Simulation summary

Crystal & Symmetry & Functional & Result & experiment \\
\hline
CdSb$_2$ & Pna2$_1$ & Boltzmann equation in r2SCAN+rVV10 & share of the lattice thermal conductivity that is tunnelling between modes at 300 K by the Boltzmann equation in r2SCAN 2.13 %; ratio of the best direction's lattice thermal conductivity to the worst's at 300 K by the Boltzmann equation in r2SCAN 1.14; lattice thermal conductivity in its worst direction at 300 K by the Boltzmann equation in r2SCAN 2.79 W/(m K); mean width of the phonons, as a share of their frequency, at 300 K by the Boltzmann equation in r2SCAN 1.92 %; mean lattice thermal conductivity at 300 K by the Boltzmann equation in r2SCAN 2.96 W/(m K) & - \\
PtPdNd$_2$O$_5$ & P4$_2$/m & Boltzmann equation in r2SCAN & share of the lattice thermal conductivity that is tunnelling between modes at 300 K by the Boltzmann equation in r2SCAN 6.13 %; ratio of the best direction's lattice thermal conductivity to the worst's at 300 K by the Boltzmann equation in r2SCAN 1.54; lattice thermal conductivity in r2SCAN at 300 K in the worst direction 5.40 W/(m K); mean width of the phonons, as a share of their frequency, at 300 K by the Boltzmann equation in r2SCAN 1.06 %; mean lattice thermal conductivity at 300 K by the Boltzmann equation in r2SCAN 6.33 W/(m K) & - \\
Hf$_7$Ba$_2$O$_{16}$ & R-3 & Boltzmann equation in r2SCAN & share of the lattice thermal conductivity that is tunnelling between modes at 300 K by the Boltzmann equation in r2SCAN 13.99 %; ratio of the best direction's lattice thermal conductivity to the worst's at 300 K by the Boltzmann equation in r2SCAN 1.56; lattice thermal conductivity in its worst direction at 300 K by the Boltzmann equation in r2SCAN 3.93 W/(m K); mean width of the phonons, as a share of their frequency, in r2SCAN at 300 K 2.7 %; mean lattice thermal conductivity in r2SCAN at 300 K 4.67 W/(m K) & - \\
WBSe$_3$ & P-3m1 & Boltzmann equation in r2SCAN+rVV10 & share of the lattice thermal conductivity that is tunnelling between modes at 300 K by the Boltzmann equation in r2SCAN 0.24 %; ratio of the best direction's lattice thermal conductivity to the worst's at 300 K by the Boltzmann equation in r2SCAN 98.20; lattice thermal conductivity in its worst direction at 300 K by the Boltzmann equation in r2SCAN 0.76 W/(m K); mean width of the phonons, as a share of their frequency, at 300 K by the Boltzmann equation in r2SCAN 0.20 %; mean lattice thermal conductivity in r2SCAN with dispersion forces at 300 K 49.8 W/(m K) & - \\
Co$_2$MgO$_4$ & Pnma & Boltzmann equation in r2SCAN & share of the lattice thermal conductivity that is tunnelling between modes at 300 K by the Boltzmann equation in r2SCAN 4.57 %; ratio of the best direction's lattice thermal conductivity to the worst's at 300 K by the Boltzmann equation in r2SCAN 3.88; lattice thermal conductivity in its worst direction at 300 K by the Boltzmann equation in r2SCAN 6.77 W/(m K); mean width of the phonons, as a share of their frequency, at 300 K by the Boltzmann equation in r2SCAN 1.17 %; mean lattice thermal conductivity at 300 K by the Boltzmann equation in r2SCAN 14.21 W/(m K) & - \\
NbSeBr$_3$ & P2/c & Boltzmann equation in r2SCAN+rVV10 & share of the lattice thermal conductivity that is tunnelling between modes at 300 K by the Boltzmann equation in r2SCAN 9.00 %; ratio of the best direction's lattice thermal conductivity to the worst's at 300 K by the Boltzmann equation in r2SCAN 3.98; lattice thermal conductivity in its worst direction at 300 K by the Boltzmann equation in r2SCAN 0.41 W/(m K); mean width of the phonons, as a share of their frequency, at 300 K by the Boltzmann equation in r2SCAN 2.30 %; mean lattice thermal conductivity at 300 K by the Boltzmann equation in r2SCAN 0.93 W/(m K) & - \\
ordered GeTe$_{0.25}$Se$_{0.75}$ & R3m & Boltzmann equation in r2SCAN+rVV10 & share of the lattice thermal conductivity that is tunnelling between modes at 300 K by the Boltzmann equation in r2SCAN 9.00 %; ratio of the best direction's lattice thermal conductivity to the worst's at 300 K by the Boltzmann equation in r2SCAN 1.43; lattice thermal conductivity in its worst direction at 300 K by the Boltzmann equation in r2SCAN 1.72 W/(m K); mean width of the phonons, as a share of their frequency, at 300 K by the Boltzmann equation in r2SCAN 2.80 %; mean lattice thermal conductivity in r2SCAN with dispersion forces at 300 K 2.2 W/(m K) & - \\
ScBiTe$_3$ & R3m & Boltzmann equation in r2SCAN+rVV10 & share of the lattice thermal conductivity that is tunnelling between modes at 300 K by the Boltzmann equation in r2SCAN 2.16 %; lattice thermal conductivity in its worst direction at 300 K by the Boltzmann equation in r2SCAN 0.98 W/(m K); mean width of the phonons, as a share of their frequency, at 300 K by the Boltzmann equation in r2SCAN 1.79 %; mean lattice thermal conductivity in r2SCAN with dispersion forces at 300 K 2.3 W/(m K) & - \\
WTa$_2$Dy$_2$CaN$_6$ & Pnma & Boltzmann equation in r2SCAN & share of the lattice thermal conductivity that is tunnelling between modes at 300 K by the Boltzmann equation in r2SCAN 3.67 %; mean width of the phonons, as a share of their frequency, at 300 K by the Boltzmann equation in r2SCAN 0.87 % & - \\
Sr$_3$BaCs$_4$Sb$_3$AsO$_{12}$ & P3 & Boltzmann equation in r2SCAN & share of the lattice thermal conductivity that is tunnelling between modes at 300 K by the Boltzmann equation in r2SCAN 20.91 %; ratio of the best direction's lattice thermal conductivity to the worst's at 300 K by the Boltzmann equation in r2SCAN 2.35; lattice thermal conductivity in its worst direction at 300 K by the Boltzmann equation in r2SCAN 0.54 W/(m K); mean width of the phonons, as a share of their frequency, at 300 K by the Boltzmann equation in r2SCAN 4.38 %; mean lattice thermal conductivity in r2SCAN at 300 K 1.03 W/(m K) & - \\
AlZnRb$_2$As$_2$Br & P3m1 & Boltzmann equation in r2SCAN & share of the lattice thermal conductivity that is tunnelling between modes at 300 K by the Boltzmann equation in r2SCAN 6.28 %; ratio of the best direction's lattice thermal conductivity to the worst's at 300 K by the Boltzmann equation in r2SCAN 2.22; lattice thermal conductivity in its worst direction at 300 K by the Boltzmann equation in r2SCAN 0.98 W/(m K); mean width of the phonons, as a share of their frequency, in r2SCAN at 300 K 2.4 %; mean lattice thermal conductivity at 300 K by the Boltzmann equation in r2SCAN 1.78 W/(m K) & - \\
α-Mg$_3$Sb$_2$ & - & Boltzmann equation in r2SCAN+rVV10 & share of the lattice thermal conductivity that is tunnelling between modes at 300 K by the Boltzmann equation in r2SCAN 8.74 %; ratio of the best direction's lattice thermal conductivity to the worst's at 300 K by the Boltzmann equation in r2SCAN 1.02; lattice thermal conductivity in its worst direction at 300 K by the Boltzmann equation in r2SCAN 1.54 W/(m K); mean width of the phonons, as a share of their frequency, at 300 K by the Boltzmann equation in r2SCAN 6.02 %; mean lattice thermal conductivity at 300 K by the Boltzmann equation in r2SCAN 1.55 W/(m K) & thermal conductivity 2.08 W/(m K) (295 K) \\
double perovskite IrSm$_2$LiO$_6$ & - & Boltzmann equation in r2SCAN & share of the lattice thermal conductivity that is tunnelling between modes at 300 K by the Boltzmann equation in r2SCAN 8.15 %; mean width of the phonons, as a share of their frequency, in r2SCAN at 300 K 2.7 % & - \\
orthorhombic-I ZrO$_2$ & Pbca & Boltzmann equation in r2SCAN & share of the lattice thermal conductivity that is tunnelling between modes at 300 K by the Boltzmann equation in r2SCAN 6.04 %; ratio of the best direction's lattice thermal conductivity to the worst's at 300 K by the Boltzmann equation in r2SCAN 1.25; lattice thermal conductivity in its worst direction at 300 K by the Boltzmann equation in r2SCAN 9.40 W/(m K); mean width of the phonons, as a share of their frequency, in r2SCAN at 300 K 1.7 %; mean lattice thermal conductivity in r2SCAN at 300 K 10.87 W/(m K) & ZrO2 (phase not stated): thermal conductivity 1.98 W/(m K) (ceramic) \\
GaLiGe$_2$Si$_5$As$_2$ & P3m1 & Boltzmann equation in r2SCAN+rVV10 & share of the lattice thermal conductivity that is tunnelling between modes at 300 K by the Boltzmann equation in r2SCAN 0.87 %; mean width of the phonons, as a share of their frequency, in r2SCAN with dispersion forces at 300 K 0.7 % & - \\
KMgSb & P4/nmm & Boltzmann equation in r2SCAN+rVV10 & share of the lattice thermal conductivity that is tunnelling between modes at 300 K by the Boltzmann equation in r2SCAN 1.67 %; ratio of the best direction's lattice thermal conductivity to the worst's at 300 K by the Boltzmann equation in r2SCAN 2.85; lattice thermal conductivity in its worst direction at 300 K by the Boltzmann equation in r2SCAN 1.88 W/(m K); mean width of the phonons, as a share of their frequency, at 300 K by the Boltzmann equation in r2SCAN 1.33 %; mean lattice thermal conductivity at 300 K by the Boltzmann equation in r2SCAN 4.20 W/(m K) & - \\
Ga3SiCN3 & Pm & Boltzmann equation in r2SCAN & share of the lattice thermal conductivity that is tunnelling between modes at 300 K by the Boltzmann equation in r2SCAN 0.06 %; ratio of the best direction's lattice thermal conductivity to the worst's at 300 K by the Boltzmann equation in r2SCAN 1.26; lattice thermal conductivity in its worst direction at 300 K by the Boltzmann equation in r2SCAN 120.88 W/(m K); mean width of the phonons, as a share of their frequency, in r2SCAN at 300 K 0.3 %; mean lattice thermal conductivity in r2SCAN at 300 K 133.26 W/(m K) & - \\
Pd$_6$Ti$_3$CaSr$_2$Sb$_6$ & P3m1 & Boltzmann equation in r2SCAN & share of the lattice thermal conductivity that is tunnelling between modes at 300 K by the Boltzmann equation in r2SCAN 3.00 %; mean width of the phonons, as a share of their frequency, at 300 K by the Boltzmann equation in r2SCAN 1.20 % & - \\
antifluorite K$_2$O & - & Boltzmann equation in r2SCAN & share of the lattice thermal conductivity that is tunnelling between modes at 300 K by the Boltzmann equation in r2SCAN 7.00 %; ratio of the best direction's lattice thermal conductivity to the worst's at 300 K by the Boltzmann equation in r2SCAN 1.00; lattice thermal conductivity in its worst direction at 300 K by the Boltzmann equation in r2SCAN 3.89 W/(m K); mean width of the phonons, as a share of their frequency, at 300 K by the Boltzmann equation in r2SCAN 7.40 %; mean lattice thermal conductivity in r2SCAN at 300 K 3.89 W/(m K) & - \\
GaN & P4$_2$/mnm & Boltzmann equation in r2SCAN & share of the lattice thermal conductivity that is tunnelling between modes at 300 K by the Boltzmann equation in r2SCAN 0.10 %; ratio of the best direction's lattice thermal conductivity to the worst's at 300 K by the Boltzmann equation in r2SCAN 1.43; lattice thermal conductivity in its worst direction at 300 K by the Boltzmann equation in r2SCAN 137.93 W/(m K); mean width of the phonons, as a share of their frequency, at 300 K by the Boltzmann equation in r2SCAN 0.54 %; mean lattice thermal conductivity in r2SCAN at 300 K 157.9 W/(m K) & GaN (hexagonal, P63mc): thermal conductivity 210 W/(m K) \\
AlAsO4 & I-4 & Boltzmann equation in r2SCAN & share of the lattice thermal conductivity that is tunnelling between modes at 300 K by the Boltzmann equation in r2SCAN 2.91 %; ratio of the best direction's lattice thermal conductivity to the worst's at 300 K by the Boltzmann equation in r2SCAN 1.55; lattice thermal conductivity in its worst direction at 300 K by the Boltzmann equation in r2SCAN 5.42 W/(m K); mean width of the phonons, as a share of their frequency, at 300 K by the Boltzmann equation in r2SCAN 2.50 %; mean lattice thermal conductivity at 300 K by the Boltzmann equation in r2SCAN 7.40 W/(m K); mean lattice thermal conductivity in r2SCAN at 300 K in grains of 20 nm 4.1 W/(m K) & - \\
orthorhombic YF3 & Pnma & Boltzmann equation in r2SCAN & share of the lattice thermal conductivity that is tunnelling between modes at 300 K by the Boltzmann equation in r2SCAN 12.00 %; ratio of the best direction's lattice thermal conductivity to the worst's at 300 K by the Boltzmann equation in r2SCAN 1.57; lattice thermal conductivity in its worst direction at 300 K by the Boltzmann equation in r2SCAN 3.17 W/(m K); mean width of the phonons, as a share of their frequency, at 300 K by the Boltzmann equation in r2SCAN 2.50 %; mean lattice thermal conductivity at 300 K by the Boltzmann equation in r2SCAN 4.37 W/(m K); mean lattice thermal conductivity in r2SCAN at 300 K in grains of 20 nm 2.7 W/(m K) & - \\
chalcopyrite GaSb$_{0.5}$As$_{0.5}$ & - & Boltzmann equation in r2SCAN+rVV10 & share of the lattice thermal conductivity that is tunnelling between modes at 300 K by the Boltzmann equation in r2SCAN 1.00 %; ratio of the best direction's lattice thermal conductivity to the worst's at 300 K by the Boltzmann equation in r2SCAN 1.14; lattice thermal conductivity in its worst direction at 300 K by the Boltzmann equation in r2SCAN 19.90 W/(m K); mean width of the phonons, as a share of their frequency, at 300 K by the Boltzmann equation in r2SCAN 0.50 %; mean lattice thermal conductivity at 300 K by the Boltzmann equation in r2SCAN 21.75 W/(m K) & - \\
VMg$_3$S$_4$ & P6$_3$/mmc & Boltzmann equation in r2SCAN+rVV10 & share of the lattice thermal conductivity that is tunnelling between modes at 300 K by the Boltzmann equation in r2SCAN 10.00 %; mean width of the phonons, as a share of their frequency, at 300 K by the Boltzmann equation in r2SCAN 1.10 % & - \\